{"formula": "Ba₂ZnBi₂", "sg": "Ibam, orthorhombic", "xc": "PBE", "lattice constant a [angstrom]": 7.380, "unit cell dimension b [angstrom]": 14.52, "lattice constant c [angstrom]": 7.195, "ρ_calc [g cm⁻³]": 6.530, "average nearest-neighbor distance [angstrom]": 3.101, "min. Zn–1NN distance [angstrom]": 2.893, "experiment": "a = 7.28, b = 14.325, c = 7.089 Å (200 K, diffraction, on the paper's own axes)"}
{"formula": "FeCuPdNi", "sg": "Pmm2", "xc": "EAM (force field)", "remark": "without LO-TO splitting", "highest optical phonon frequency at Γ [cm-1]": 267}
{"formula": "LuPtBi", "sg": "P-43m, cubic", "xc": "PET-OMAD-S (machine-learned potential)", "bulk elastic modulus [GPa]": 87}
{"formula": "GdErV₂O₈", "sg": "I-4m2, tetragonal", "xc": "r2SCAN", "largest local magnetic moment (spin contribution) [μB]": 6.881}